{"formula": "Ag2CuIn", "sg": "I4/mmm", "xc": "r²SCAN+rVV10", "volume per atom [Å^3/atom]": 16.6}
{"formula": "ordered Hf0.5Ti0.5Al", "sg": "P4/mmm", "case": "under +1.5% shear between [001] and [110]", "xc": "r²SCAN", "remark": "without LO-TO splitting", "highest phonon wavenumber at q = 0 (without LO–TO splitting) [1/cm]": 319}
{"formula": "Cs2H6KRu", "sg": "Fm-3m", "xc": "LDA", "compression modulus [GPa]": 27}
{"formula": "Sc3Zr", "sg": "P4/mmm", "xc": "r²SCAN-L", "near-Fermi-level density of states (DOS, window half-width ≈ 0.2 eV) [states/eV per atom]": 1.580, "⟨v_F⟩ [10⁵ m/s]": 2.176}
{"formula": "MgPd3Pt2", "sg": "P-3m1", "xc": "GAM", "near-Fermi-level density of states (DOS, window half-width ≈ 0.2 eV) [states/eV per atom]": 1.052, "isotropic shear modulus μ (Hill approximation) [GPa]": 32.19, "Hill Young's modulus E_H [GPa]": 89.26, "C11 [GPa]": 232.1, "C12 [GPa]": 104.2, "C13 [GPa]": 57.02}
{"formula": "Ga2AlBP4", "sg": "Amm2", "xc": "r²SCAN", "volume per atom [Å^3/atom]": 18.1}
{"formula": "magnesium aluminium oxide spinel", "sg": "Fd-3m", "xc": "LDA (VWN)", "calculated min. direct gap [eV]": 5.340}
{"formula": "MoS3SeW", "sg": "Cm", "xc": "r²SCAN+D3(BJ)", "volume per atom [Å^3/atom]": 18.6}
{"formula": "cobalt monoboride (CoB)", "sg": "P63/mmc", "case": "in the IrB lattice", "xc": "HSE12s", "calculated energy band gap [eV]": 0.00, "experiment": "unstrained CoB (Pnma): band gap 0 eV (a metal, no gap)"}
{"formula": "Mg4ZnO5", "sg": "I4/mmm", "xc": "PBEsol+D3(BJ)", "effective mass of electrons [m_0]": 0.34}
{"formula": "CdO", "sg": "Fm-3m", "case": "+2.4% biaxial strain in the (001) plane", "xc": "PET-OMat-S (machine-learned potential)", "remark": "without LO-TO splitting", "highest phonon wavenumber at q = 0 (without LO–TO splitting) [1/cm]": 298, "experiment": "unstrained CdO (rocksalt, Fm-3m): highest zone-centre phonon 262 cm⁻¹ (infrared measurements)"}
{"formula": "TiV2MoN4", "sg": "P3m1", "xc": "r²SCAN", "formation energy [eV atom⁻¹]": -1.16}
{"formula": "AuCs5S2Se", "sg": "P4/mmm", "xc": "PBEsol", "hole conductivity effective mass (directional harmonic mean) [m_0]": 1.236, "maximum zone-centre phonon frequency ω_max of the modelled cell [1/cm]": 370.8}
{"formula": "Fe3Ti2Y", "sg": "P4/mmm", "xc": "PBEsol", "remark": "without LO-TO splitting", "highest phonon wavenumber at q = 0 (without LO–TO splitting) [1/cm]": 352}
{"formula": "HfSn2", "sg": "Cmcm", "xc": "HSE06", "remark": "without LO-TO splitting", "highest phonon wavenumber at q = 0 (without LO–TO splitting) [1/cm]": 182}
{"formula": "AlAs3GaIn", "sg": "C2221", "xc": "mTASK", "calculated min. direct gap [eV]": 1.796}
{"formula": "HgMgSe3Zn", "sg": "P3m1", "case": "-3% isotropic strain within the (11-20) plane", "xc": "r²SCAN+D4", "calculated energy band gap [eV]": 0.72}
{"formula": "AlCuMg2S4", "sg": "I-4", "xc": "r²SCAN+D4", "remark": "without LO-TO splitting", "highest phonon wavenumber at q = 0 (without LO–TO splitting) [1/cm]": 444}
{"formula": "LiRb2TeF", "sg": "P4/mmm", "xc": "PBEsol", "volume per atom [Å^3/atom]": 28.0}
{"formula": "CoGaHfOs", "sg": "F-43m", "case": "in the HfFeCoGa lattice", "xc": "r²SCAN", "minimum optical phonon frequency ω_min at the Γ point (imaginary modes negative) [1/cm]": 215.4}
{"formula": "Ca5O6V", "sg": "C2/m", "case": "-1% [010] uniaxial strain", "xc": "HSE06", "remark": "not the ground state", "maximum spin magnetic moment on a single atom [μB]": 2.464, "ΔE vs. the undeformed cell [meV per atom]": 0.829, "longitudinal stress in uniaxial tension (+) or compression (−) [GPa]": -2.042}
{"formula": "GaIn2Te3", "sg": "P-3m1", "xc": "vdW-DF2", "near-Fermi-level density of states (DOS, window half-width ≈ 0.2 eV) [states/eV per atom]": 0.479, "isotropic shear modulus μ (Hill approximation) [GPa]": 9.80, "Hill Young's modulus E_H [GPa]": 26.01, "C11 [GPa]": 42.72, "C12 [GPa]": 22.27, "C13 [GPa]": 16.43}
{"formula": "CuNiSrZn", "sg": "R3m", "xc": "PET-OMat-S (machine-learned potential)", "formation energy [eV atom⁻¹]": -0.19}
{"formula": "Ba6S6Se2Zr", "sg": "Fm-3m", "xc": "PBEsol", "static dielectric constant κ": 14.8}
{"formula": "La2OS2", "sg": "P4/nmm", "xc": "r²SCAN+D3(BJ)", "effective mass of electrons [m_0]": 0.46}
{"formula": "AgFPbSe", "sg": "P4/nmm", "xc": "LDA", "average ε_∞": 10.99, "polarization-averaged long-wavelength refractive index": 3.316}
{"formula": "Ga5N2PSbAs", "sg": "Cm", "xc": "HSE06", "formation energy [eV atom⁻¹]": -0.14}
{"formula": "body-centered cubic columbium", "xc": "LDA", "volume per atom [Å^3/atom]": 17.4, "experiment": "volume 18.07 Å³/atom (diffraction)"}
{"formula": "AuNb", "sg": "P4/mmm", "xc": "HISS", "C13 [GPa]": 149.7, "C33 [GPa]": 319.6, "C44 [GPa]": 128.1, "Hill-averaged Poisson ratio": 0.312, "polycrystalline longitudinal elastic wave velocity v_l [km/s]": 4.756, "transverse elastic wave velocity in the polycrystal [km/s]": 2.486}
{"formula": "Nb2Ta", "sg": "C2/m", "case": "+1% [100] uniaxial strain", "xc": "LDA", "volume per atom [Å^3/atom]": 17.2}
{"formula": "Cl3GeH4N", "sg": "R3", "xc": "LDA", "volume per atom [Å^3/atom]": 15.8}
{"formula": "Au3LiY4", "sg": "P4/mmm", "xc": "HSE06", "minimum optical phonon frequency ω_min at the Γ point (imaginary modes negative) [1/cm]": 39.07}